First-principles data

With PBE, we obtain for GeHf4O16SiTi2 (Pmmm) a density of 7.117 g/cm³, a mean distance to the nearest neighbour of 1.935 Å, a lattice constant a of 6.188 Å, a lattice constant b of 6.596 Å, a lattice constant c of 6.667 Å and a mean distance from Ti to its 6 nearest neighbours of 2.007 Å. Calculations on HfO12Pb4Ti2Zr (I4mm) with PBEsol yield a density of 8.652 g/cm³, a mean distance to the nearest neighbour of 2.066 Å, a lattice constant a of 5.653 Å, a lattice constant c of 16.65 Å, a mean distance from Zr to its 5 nearest neighbours of 2.037 Å and a mean distance from Hf to its 5 nearest neighbours of 2.019 Å. With PBE, we obtain for Li3Ag2F5 (Immm) a density of 4.558 g/cm³, a mean distance to the nearest neighbour of 2.082 Å, a lattice constant a of 2.920 Å, a lattice constant b of 5.189 Å, a lattice constant c of 15.94 Å and a mean distance from Li to its 6 nearest neighbours of 2.240 Å. Experiment gives AgK2P (Cmcm) a = 9.813, b = 7.694, c = 5.964 Å (diffraction, on the paper's own axes). With PBE, we obtain for AgK2P (Cmcm) a density of 3.100 g/cm³, a mean distance to the nearest neighbour of 2.916 Å, a lattice constant a of 9.938 Å, a lattice constant b of 7.730 Å, a lattice constant c of 6.054 Å and a mean distance from P to its 2 nearest neighbours of 2.459 Å. With PBE, we obtain for Al2In7Ni6 (R3) a density of 7.717 g/cm³, a mean distance to the nearest neighbour of 2.563 Å, a lattice constant a of 7.590 Å, a lattice constant c of 15.65 Å, a mean distance from In to its 6 nearest neighbours of 2.710 Å and a mean distance from Al to its 6 nearest neighbours of 2.692 Å. With PBE+D3(BJ), we obtain for Hf2S8TiZr (P2/m) a density of 5.013 g/cm³, a mean distance to the nearest neighbour of 2.498 Å, a lattice constant a of 6.162 Å, a lattice constant b of 3.559 Å, a lattice constant c of 11.37 Å and a β of the conventional cell of 90.05 °. Calculations on Co4Fe6NiPt (C2/m) with PBEsol yield a density of 10.04 g/cm³, a mean distance to the nearest neighbour of 2.438 Å, a lattice constant a of 7.498 Å, a lattice constant b of 6.525 Å, a lattice constant c of 5.877 Å and a β of the conventional cell of 108.4 °. With PBE, we obtain for Sc2In4AlGaN8 (Amm2) (remark: doubtful: the cells may differ in a second way, such as a distortion that only some of them made, so their differences needn't come from the stated change) a density of 6.588 g/cm³, a mean distance to the nearest neighbour of 2.189 Å, a lattice constant a of 4.556 Å, a lattice constant b of 6.477 Å, a lattice constant c of 12.95 Å and a mean distance from Ga to its 6 nearest neighbours of 2.334 Å. With PBE, we obtain for BaMnO6SnSr (P3m1) a density of 5.393 g/cm³, a mean distance to the nearest neighbour of 2.114 Å, a lattice constant a of 5.782 Å, a lattice constant c of 5.259 Å, a mean distance from Ba to its 9 nearest neighbours of 2.891 Å and a mean distance from Sr to its 9 nearest neighbours of 2.827 Å. Calculations on InAl3P2Sb2 (Pmm2) with PBE yield a density of 3.923 g/cm³, a mean distance to the nearest neighbour of 2.518 Å, a lattice constant a of 4.229 Å, a lattice constant b of 8.396 Å, a lattice constant c of 5.976 Å and a mean distance from P to its 4 nearest neighbours of 2.494 Å. With PBEsol, we obtain for Cd2O5Zn3 (Cm) a density of 6.208 g/cm³, a mean distance to the nearest neighbour of 2.011 Å, a lattice constant a of 11.24 Å, a lattice constant b of 3.336 Å, a lattice constant c of 8.252 Å and a β of the conventional cell of 120.0 °. Calculations on Ga4AlSb3As2 (Imm2) with r2SCAN yield a density of 5.168 g/cm³, a mean distance to the nearest neighbour of 2.525 Å, a lattice constant a of 4.217 Å, a lattice constant b of 21.03 Å, a lattice constant c of 5.949 Å and a mean distance from Sb to its 4 nearest neighbours of 2.640 Å. Calculations on HfZrSiGeO8 (I-4m2) with LDA yield a density of 6.263 g/cm³, a mean distance to the nearest neighbour of 1.757 Å, a lattice constant a of 6.591 Å, a lattice constant c of 6.084 Å, a mean distance from Si to its 4 nearest neighbours of 1.637 Å and a mean distance from Ge to its 4 nearest neighbours of 1.741 Å. Calculations on Ge4O12SnTi (C2) with r2SCAN yield a density of 4.529 g/cm³, a mean distance to the nearest neighbour of 1.764 Å, a lattice constant a of 10.04 Å, a lattice constant b of 8.990 Å, a lattice constant c of 5.598 Å and a β of the conventional cell of 109.7 °. Calculations on CaO6SrWZn (Pc) with LDA yield a density of 6.717 g/cm³, a mean distance to the nearest neighbour of 2.021 Å, a lattice constant a of 5.451 Å, a lattice constant b of 5.562 Å, a lattice constant c of 9.435 Å and a β of the conventional cell of 125.2 °. With PBEsol, we obtain for SrCaC2H4O6Cl2 (Cm) a density of 2.728 g/cm³, a mean distance to the nearest neighbour of 1.421 Å, a lattice constant a of 9.946 Å, a lattice constant b of 7.377 Å, a lattice constant c of 7.059 Å and a β of the conventional cell of 130.7 °.